First-principles data

crystal & symmetry & system & method & remark & result & experimental value \\
\hline
ZnSnS2 & R3m, no. 160 & +1.5% biaxial strain in the (0001) plane, other dimensions held & rev-vdW-DF2 & - & computed band gap 0.93 eV & - \\
Ga3Rh6ZrHf2 & Immm, no. 71 & - & PET-MAD-S 1.6 (machine-learned potential) & - & volume 15.5 Å³/atom & - \\
AlCo2Si & Immm, no. 71 & - & HSE06 hybrid DFT & - & density of states within about 0.4 eV of the Fermi level 0.203 states/eV per atom; spin polarisation near the Fermi level 24.91 %; largest spin moment on one atom 0.928 μB & - \\
NbIr & P4/mmm & - & vdW-DF3-opt1 & - & volume 15.7 Å³/atom & volume 15.67 Å³/atom (diffraction) \\
Sn2CuPd & Fm-3m, no. 225 & - & r2SCAN meta-GGA & without LO-TO splitting & highest zone-center phonon frequency 104 cm-1 & - \\
CaH2 (calcium hydride) & P4_2/mnm, no. 136 & - & DFT (PBEsol) & - & formation energy -0.47 eV/atom & CaH2 (Pnma): formation enthalpy -181 kJ/mol \\
Bi3Mg4Cs & P4/mmm, no. 123 & - & r2SCAN meta-GGA & doubtful & mean electronic relative permittivity 8.964; long-wavelength refractive index (mean over directions) 2.994 & - \\
PbAgRbF6 & P312, no. 149 & - & DFT (PBEsol) & - & bulk modulus 21 GPa & - \\
In2La3Si & P-3m1, no. 164 & - & DFT (PBEsol) & - & bulk modulus 58 GPa & - \\
SnPb2S2I2 & C2/m & - & HISS & - & mean electron effective mass 0.40 m_e & - \\
ZrSe2 (zirconium diselenide) & R-3m, no. 166 & - & HSE06 hybrid DFT & - & computed band gap 0.89 eV & ZrSe2 (1T, P-3m1): band gap 1.1 eV \\
TiZrSr2N4 & P4mm, no. 99 & - & DFT (PBEsol) & - & formation energy -1.46 eV/atom & - \\
AlIn4Sb3P2 & Cm, no. 8 & +0.5% biaxial strain in the (001) plane & HSE06 hybrid DFT & - & computed band gap 0.72 eV & - \\
MgSrSb & I4/mmm, no. 139 & at 2 GPa & SOGGA & without LO-TO splitting & highest zone-center phonon frequency 244 cm-1 & - \\
AlCuAgIr & F-43m, no. 216 & on the lattice of IrPdCuAl & HISS & - & density of states within about 0.2 eV of the Fermi level 0.260 states/eV per atom; mean Fermi velocity 9.864 10⁵ m/s & - \\
SnCsSb & P3m1, no. 156 & - & DFT (PBEsol) & without LO-TO splitting & highest zone-center phonon frequency 163 cm-1 & - \\
ZnHg3MgTe5 & R3m, no. 160 & at 1.5 GPa & HSE06 hybrid DFT & - & computed smallest direct gap 0.668 eV & - \\
KIBr2 & R-3m, no. 166 & - & r2SCAN meta-GGA & - & static dielectric constant 5.8 & - \\
ZrNbSb & I4/mmm & +2% biaxial strain in the (100) plane & r2SCAN meta-GGA & - & lattice constant c 15.29 Å; density 7.906 g/cm³; mean distance to the nearest neighbour 2.914 Å; shortest distance from Sb to its first shell of neighbours 2.905 Å; longest distance from Sb to its first shell of neighbours 2.976 Å; strain normal to the (100) plane -2.904 % & - \\
TaLaBa2O6 & R-3, no. 148 & -2.4% biaxial strain in the (10-10) plane & MACE-MPA-0 (machine-learned potential) & without LO-TO splitting & highest zone-center phonon frequency 756 cm-1 & - \\
PbLaSbO6 & P312, no. 149 & at 5 GPa & HSE06 hybrid DFT & - & computed smallest direct gap 3.985 eV & - \\
WMnBaO6 & P312, no. 149 & -2% uniaxial strain along [11-20] & HSE06 hybrid DFT & without LO-TO splitting & highest zone-center phonon frequency 826 cm-1 & - \\
ordered Ge0.5Sn0.5O2 & Pmmm, no. 47 & - & revTPSS & - & computed band gap 1.06 eV & - \\
TlTbSe2 & R-3m, no. 166 & - & HSE06 hybrid DFT & - & net magnetic moment 1.50 μB/atom & - \\
CdSnAs2 (cadmium tin arsenide) & P-4m2, no. 115 & - & DFT (PBEsol) & without LO-TO splitting & highest zone-center phonon frequency 221 cm-1 & - \\
Rh2TiHfAs2 & P-4m2, no. 115 & - & HSE06 hybrid DFT & - & volume 17.4 Å³/atom & - \\
BiCs2OF5 & I4mm, no. 107 & - & SevenNet-l3i5 (machine-learned potential) & without LO-TO splitting & highest zone-center phonon frequency 583 cm-1 & - \\
VGeP & P4/nmm, no. 129 & - & PET-MAD-S 1.6 (machine-learned potential) & - & shear modulus (Hill average) 104.3 GPa; Young's modulus (Hill average) 255.2 GPa; elastic constant C11 279.8 GPa; elastic constant C12 116.9 GPa; elastic constant C13 61.42 GPa; elastic constant C33 344.9 GPa & - \\
V2Ta2CN & Pm, no. 6 & - & r2SCAN meta-GGA & - & phonon-limited resistivity at 300 K 23.2 μΩ cm & - \\
Sn2Ru2LaCa & P4mm, no. 99 & +1.5% biaxial strain in the (001) plane & mBEEF & - & density of states within about 0.2 eV of the Fermi level 0.553 states/eV per atom; energy relative to the unstrained cell 5.149 meV/atom; mean in-plane stress, positive in tension 2.511 GPa & - \\
NiRh2YB & P4/mmm, no. 123 & -2% uniaxial strain along [100] & r2SCAN meta-GGA & - & computed band gap 0.00 eV & - \\
AgCuBr2 & P-4m2, no. 115 & - & DFT (PBEsol) & - & volume 25.1 Å³/atom & - \\